crystal	space group	system	functional	remark	result	expt.
ordered Sn0.5Ge0.5	Pmma	-	DFT-PBEsol	without LO-TO splitting	highest Γ-point phonon frequency 230 1/cm	-
ordered Ga0.25Al0.75N	R-3m	-3% biaxial strain parallel to (0001), zero out-of-plane strain	optB86b-vdW	-	computed direct gap Eg,dir 4.302 eV	Ga0.25Al0.75N (alloy, wurtzite, P63mc): band gap 5.25 eV (film, 300 K, deep-UV photoluminescence)
Pd5Sn	C2/m	-	hybrid DFT (HSE06)	-	heat of formation -0.5 eV per atom	-
ordered In0.2Ga0.4Al0.4As	I-4m2	-3% uniaxial strain parallel to [110]	DFT-PBEsol	-	mean atomic volume 24 Å³/atom	-
BeHg2Zn2Se5	I-4m2	+1.2% uniaxial strain along [100]	DFT-PBEsol	-	computed direct gap Eg,dir 0.363 eV	-
LaRuCuB2	I-4m2	-	vdW-DF	-	computed band gap 0.0 eV	-
K2RbTlI4	P2/m	-	DFT (r2SCAN)	-	min. optical phonon freq. at Γ (imag. as negative) 24.19 1/cm; orientationally averaged electronic relative permittivity εr,∞ 3.158; n∞ (orientational average) 1.777	-
Zr4CuZn	P4/mmm	-	DFT (r2SCAN)	-	heat of formation -0.2 eV per atom	-
In2BPSb2	I-4m2	-	DFT (LDA)	-	density of states within about 0.2 eV of the Fermi energy 0.092 states/eV per atom	-
TaMoCN	P-3m1	-	hybrid DFT (HSE06)	-	density of states within about 0.2 eV of the Fermi energy 0.178 states/eV per atom; G_VRH 240.4 GPa; VRH-averaged elastic modulus E 587.0 GPa; C11 586.5 GPa; C12 205.6 GPa; C13 190.8 GPa	-
ordered Sn0.5Si0.5O2	Cmmm	-	DFT-PBEsol	-	mean atomic volume 10 Å³/atom	-
LaNiZnGa	R3m	-	DFT-PBEsol	without LO-TO splitting	highest Γ-point phonon frequency 226 1/cm	-
Mg2Pd3As	R-3m	-	DFT (r2SCAN)	without LO-TO splitting	highest Γ-point phonon frequency 303 1/cm	-
Ca3Sn2GeTe6	P1	-	DFT (r2SCAN)	-	ΔE_mix vs. Pm CaGeTe2 and Pm CaSnTe2 0.571 meV/atom	-
WNiPd3	Cm	-	DFT (r2SCAN)	-	mean atomic volume 14 Å³/atom	-
La2Pd2Ge	Immm	-	DFT-PBEsol	-	heat of formation -0.9 eV per atom	-